{"compound": "CsK4H5", "space_group": "C2/m", "system": "-0.5% biaxial strain in the (001) plane", "method": "r2SCAN", "strain energy [meV atom⁻¹]": 0.110, "mean in-plane stress (negative in compression) [GPa]": -0.146}
{"compound": "TaNb3Pd4", "space_group": "I4/mmm", "method": "SevenNet-0 (machine-learned potential)", "formation energy [eV/atom]": -0.2}
{"compound": "wurtzite-derived Mg2SbN3", "space_group": "#36", "system": "uniaxial ε_[001] = -2.4%, ε⊥ = 0", "method": "TASK", "calculated minimum direct band gap [eV]": 2.741}
{"compound": "MgZnSe2", "space_group": "I-42d", "method": "PBEsol", "formation energy [eV/atom]": -0.9}
{"compound": "Ba3SrTa2Se9", "space_group": "#164", "method": "r2SCAN+D3(BJ)-ATM", "V/N [Å3/atom]": 31}
{"compound": "CaZnGa4O8", "space_group": "#216", "method": "WC", "V/N [Å3/atom]": 11}
{"compound": "L10 TaIr", "method": "r2SCAN", "V/N [Å3/atom]": 16, "experiment": "TaIr (Pmma): volume 15.47 Å³/atom (diffraction)"}
{"compound": "MgCd2ZnS4", "space_group": "#111", "method": "r2SCAN", "total (electronic + ionic) dielectric constant": 8}
{"compound": "GeS2 (germanium disulfide)", "space_group": "#43", "system": "-1.6% [010] uniaxial strain", "method": "PET-OMAD-S (machine-learned potential)", "lowest zone-center optical phonon frequency (negative if imaginary) [cm⁻¹]": 43.71}
{"compound": "Ta4CoP", "space_group": "#97", "method": "r2SCAN+SOC", "DOS near EF (about ±0.2 eV) [states/eV per atom]": 0.425}
{"compound": "HfPtPdCu", "space_group": "#119", "method": "r2SCAN", "V/N [Å3/atom]": 15}
{"compound": "Rh3Ir", "space_group": "#221", "method": "HSE06", "remark": "without LO-TO splitting", "maximum zone-center phonon frequency (no LO-TO splitting) [cm⁻¹]": 237}